Formula; Symmetry; Case; Method; Remark; Bulk elastic modulus [GPa]; experimental value
PbGeC2; P3m1; -; PET-MAD-S 1.6 (machine-learned potential); -; 131; -
Ni2SSe; R-3m; -; MACE-MPA-0 (machine-learned potential); -; 112; -
rock-salt strontium selenide; -; -; DFT-PBEsol; -; 45; bulk modulus = 45 GPa (powder, high-pressure X-ray diffraction)
Cd4TeSe3; P-43m; on the lattice of Hg4TeSe3; PET-OMAD-S (machine-learned potential); -; 44; -
B2 MoW; Pm-3m; relaxed from P4/mmm; EAM (force field); -; 295; -
SnCo; Pm-3m; -; PET-OMat-S (machine-learned potential); -; 115; -
HfRb4Se4; P-43m; -; MACE-MPA-0 (machine-learned potential); -; 15; -
AlW3C2; P6_3/mmc; -; DFT-PBEsol; -; 254; -
α-CsSnI3; Pm-3m; -; PBEsol+D3(BJ); doubtful: differences from other cells or methods may come from unequal k-meshes, smearings or other settings; 20; -
magnesium silicon arsenide; Pna2_1; -; DFT-PBEsol; -; 62; -
Pb2Ba3O7; I4/mmm; -; PET-OMat-S (machine-learned potential); -; 90; -
cubic molybdenum monocarbide; Fm-3m; -; SevenNet-0 (machine-learned potential); -; 356; -